Calculated properties

6R-TaS2 / r2SCAN+rVV10, from the optical spectrum / free-carrier plasma frequency ω_p: 3.14 eV [experiment: TaS2 (P63/mmc): plasma energy 2.98 eV (roughly, in the basal plane, from the integrated optical conductivity, on a single crystal)]
tetragonal CaAlN (P4/nmm) / DFT-r2SCAN / modulus of rigidity: 61 GPa / elastic modulus: 149 GPa
tetragonal AgP3 (I-42d), (114) facet / DFT-r2SCAN (remark: may be polar) / E_surf: 0.55 J/m²
monoclinic Sm3VO7 (P21/c) / DFT-r2SCAN / compression modulus: 120 GPa
rhombohedral BiGeTe3 (R-3), temperature: 900, bands: hse06, doping: 20 / Boltzmann transport at a constant relaxation time (r2SCAN's bands fitted to HSE06's, with spin-orbit coupling) / S (n-type, 10²⁰ cm⁻³, 900 K, constant τ): -142 uV/K / electron m*_cond at n = 10²⁰ cm⁻³ and 900 K: 0.33 m_0 / n-type N_v*K* at 900 K and a carrier density of 10²⁰ cm⁻³: 1.4 / (S²σ)_max for electron doping (CRTA, τ = 10 fs, T = 900 K): 26.2 μW/(cm K²) / n-type PF_max (best axis, 900 K, τ = 10 fs): 30.4 μW/(cm K²) / n-type power factor anisotropy at 900 K (best-axis peak over worst-axis value at the same doping): 1.5
tetragonal AgThNTe (P4/nmm) / DFT-r2SCAN / modulus of rigidity: 41 GPa / elastic modulus: 103 GPa
NiGeS (Pmn21) / r2SCAN+rVV10 / magnetic moment: 0.00 μ_B/atom
trigonal Cu3Se4 (P-3m1), (01-13) facet / r2SCAN+rVV10 / E_surf: 0.20 J/m²